compound & space group & system & method & remark & result & experiment \\
\hline
Fe7Si (1 0 0) & I4/mmm, tetragonal & t_film = 3.9 Å & LDA & - & electronic DOS in a window of about ±0.2 eV centered on the Fermi energy 1.185 states/eV per atom; spin polarization near the Fermi level -31.69 %; largest local spin magnetic moment μ_spin 2.435 Bohr magnetons & - \\
La6BiSe5 (0 1 0) & C2/m, monoclinic & t_film = 6.5 Å & HSE & - & work function φ 2.21 eV & - \\
NbV2Ga2 & C2/m, monoclinic & neutral Ga vacancy (Vac_Ga), 30-site supercell & HISS & - & electronic DOS in a window of about ±0.4 eV centered on the Fermi energy 0.430 states/eV per atom & - \\
FeInGaO4 & Imma, orthorhombic & neutral Ga antisite on the Fe site (Ga_Fe), 28-atom cell, μi = μi(pure element) & HSE & doubtful: it includes the strain energy of another functional's geometry & defect formation enthalpy ΔHf 1.10 eV & - \\
WAl12 & Im-3, cubic & Na substituting for Al (Na_Al), substituted fraction x = 1/24 & rev-vdW-DF2 & doubtful: it includes the strain energy of another functional's geometry & energy of substitution 1.66 eV & - \\
Fe6Pt5Ni & Immm, orthorhombic & neutral Pt vacancy (V_Pt) (site 3 of 3), 36-site supercell & GGA-PBEsol & - & average outward movement of the atoms coordinating the defect site -0.039 Å; maximum host-atom displacement Δr_max 0.085 Å & - \\
columbite titanium dioxide (1 1 0) & - & t_film = 7.0 Å & HISS & - & theoretical minimum direct energy gap 5.428 eV & bulk TiO2 (anatase, I41/amd): smallest direct gap 3.5 eV \\
MgCdGe2P4 & I-4 & Si substituting for P, 1 in 16 & GGA-PBEsol & - & net magnetic moment of the simulation cell (spin only) 0.976 Bohr magnetons; largest local spin magnetic moment μ_spin 0.229 Bohr magnetons & - \\
La4O & R-3m, rhombohedral & Y substituting for La (Y_La) (12-fold site), substituted fraction x = 1/28 & r²SCAN & - & electronic DOS in a window of about ±0.4 eV centered on the Fermi energy 1.055 states/eV per atom & - \\
WNi2 & - & (110)-oriented film, film thickness ~11 Å, {111}-oriented with respect to the parent cubic axes, Pd in place of the outermost Ni & HSE & - & theoretical electronic band gap 0.00 eV & - \\
Ca5S4Se (0 1 0) & C2/m, monoclinic & t_film = 8.0 Å & TASK & - & theoretical electronic band gap 3.56 eV & - \\
CuSiO3 & Pmma & - & LDA+U & not the ground state & largest local spin magnetic moment μ_spin 0.710 Bohr magnetons & - \\
SrMg4Ge3 & P4/mmm, tetragonal & - & rev-vdW-DF2 & - & electronic DOS in a window of about ±0.4 eV centered on the Fermi energy 0.164 states/eV per atom & - \\
Sr2NiO3Cl & P4/nmm & (100) surface, 7.6 Å film & r2SCAN+rVV10 & - & ionization energy 4.95 eV & - \\
Mn3Ge (3 1 1) & Pm-3m, cubic & t_film = 5.4 Å & optPBE-vdW & doubtful & theoretical electronic band gap 0.00 eV & bulk Mn3Ge (phase not stated): band gap 0 eV (a metal, no gap) \\
Sr2MgZn (1 1 0) & P4/mmm, tetragonal & t_film = 11.0 Å & r²SCAN & - & average nearest-neighbour interatomic distance 3.286 Å; film thickness measured between the outermost atomic centers 8.495 Å; closest atom–atom distance 3.182 Å & - \\
Pt3Pd2 (1 1 0) & I4/mmm, tetragonal & t_film = 3.9 Å & HSEsol & doubtful: it includes the strain energy of another functional's geometry & specific surface energy 2.19 J m-2 & - \\
Sc4SnBiN2 & P-6m2, hexagonal & - & r²SCAN & - & a-axis length 3.339 Å; unit cell dimension c 14.36 Å; crystal density 6.413 g/cm3; average nearest-neighbour interatomic distance 2.459 Å; closest atom–atom distance 2.235 Å & - \\
Sr4YSe5 & I4/m & - & r2SCAN+rVV10+SOC & - & electronic DOS in a window of about ±0.4 eV centered on the Fermi energy 0.257 states/eV per atom & - \\
CdSnZnO3 & P21/m & (010) surface, 6.6 Å film & HSE & - & EA 3.56 eV & - \\
Pt2Co3NiCu2Ru8 & I4mm & - & GGA-PBEsol & - & formation energy per atom 0.20 eV per atom & - \\
BaMn2PAs (1 0 0) & I4mm, tetragonal & t_film = 3.8 Å & GGA-PBEsol & - & net magnetic moment μ 1.11 Bohr magnetons per atom & - \\
Nb13Pd3 & Amm2, orthorhombic & Mo substituting for Nb (Mo_Nb) (site 5 of 7), substituted fraction x = 1/26 & r2SCAN+rVV10 & - & energy of substitution 0.20 eV & - \\
Sc3In3Al2N8 & P3m1, trigonal & neutral native Al interstitial (Al_i), 32-atom cell, μi = μi(pure element) & r²SCAN & - & defect formation enthalpy ΔHf 4.43 eV & - \\
strontium peroxide & Pnma, orthorhombic & - & r²SCAN & - & formation energy per atom -2.08 eV per atom & SrO2 (I4/mmm): formation enthalpy -633.4 kJ/mol (298 K) \\
palladium trifluoride (10-10) & P321, trigonal & t_film = 15.6 Å & LDA & - & electronic DOS in a window of about ±0.2 eV centered on the Fermi energy 0.644 states/eV per atom & - \\
NiWO4 & P2/c & Au substituting for Ni, 1 in 4 & HSE & not the ground state; doubtful & theoretical largest gap near EF 1.254 eV & undoped NiWO4 (monoclinic wolframite, P2/c): band gap 3.0 eV (powder, 300 K, optical absorption) \\
Ga4AlN2As3 (11-20) & R3m, rhombohedral & t_film = 3.7 Å & PET-OMAD-S (machine-learned potential) & - & specific surface energy 0.21 J m-2 & - \\
SrPtWO6 (11-20) & P312, trigonal & t_film = 5.2 Å & SCAN+rVV10 & doubtful: it includes the strain energy of another functional's geometry & specific surface energy 1.09 J m-2 & - \\
dihafnium sulfide & P63/mmc, hexagonal & Cu substituting for Hf (Cu_Hf), substituted fraction x = 1/16 & GGA-PBEsol & - & energy of substitution 1.77 eV & - \\
Ta2WMo & Fm-3m & - & r2SCAN+SOC & - & electronic DOS in a window of about ±0.4 eV centered on the Fermi energy 0.738 states/eV per atom & - \\
gallium vanadate & C2/m, monoclinic & - & r2SCAN+D3(BJ)-ATM & - & formation energy per atom -2.32 eV per atom & - \\